Calculated properties

Task: estimate the HSE06 hybrid DFT result for BiCdO2I in Cmcm, no. 63.
Answer: calculated minimum direct band gap 2.74 eV
As measured, BiCdO2I (alloy, I4/mmm) has a band gap of 2.52 eV (nanostructure, optical absorption edge).